Calculated properties

According to N12, coesite (SiO₂) (No. 15) (+0.8% biaxial strain in the (010) plane) has a calculated band gap of 6.0 eV. When unstrained SiO2 (quartz, P3121) is measured, the band gap is 9.0 eV (approximate).
According to MN15-L, F6 N1 O2 Pt1 (No. 65) has a calculated band gap of 0.0 eV.
At the r2SCAN level, ordered Sn₀.₅Ge₀.₁₂₅Si₀.₃₇₅ (No. 8) (+1.6% biaxial strain in the (001) plane) shows a lattice constant a of 14.37 Å, a lattice constant b of 4.327 Å, a lattice constant c of 7.337 Å, a density of 4.676 g/cm³, a mean distance to the nearest neighbour of 2.517 Å and a shortest distance from Si to its first shell of neighbours of 2.378 Å.
According to PBEsol, purple plague (AuAl2) (Fm-3m) (-1% biaxial strain in the (111) plane) has a volume of 18 Å³ per atom. In the lab, unstrained AuAl2 (Fm-3m) shows a volume of 18.00 Å³/atom (diffraction).
At the PBEsol level, ordered InP₀.₄As₀.₆ (No. 119) (+1.6% biaxial strain in the (110) plane) shows an energy relative to the unstrained cell of 3.233 meV/atom and a mean in-plane stress, positive in tension of 1.193 GPa.
According to PET-OMat-S (machine-learned potential), Al3 Ga3 N5 P1 (No. 25) (-1.5% uniaxial strain along [010]) has a volume of 12 Å³ per atom.
According to PET-OMat-S (machine-learned potential), the iron manganese sulfide FeMnS₃ (No. 11) has a volume of 15 Å³ per atom.
According to rev-vdW-DF2, Hf1 Pt1 Se2 Te2 (No. 164) has a formation energy of -0.6 eV per atom.
At the vdW-DF-C09 level, VMoNi8 (P4/m) shows a density of states within about 0.2 eV of the Fermi level of 1.184 states/eV per atom.
At the HSE06 level, the plutonium fluoride PuF₃ (No. 194) shows a largest spin moment on one atom of 4.456 μB.
According to r2SCAN, intermetallic Ti₂TaMo (No. 123) (on the lattice of Ti2TaFe) has a mean distance to the nearest neighbour of 2.668 Å and a mean distance from the Mo site to its 8 nearest neighbours of 2.619 Å.
According to r2SCAN, C8 Si5 Ti3 (No. 156) has a volume of 11 Å³ per atom.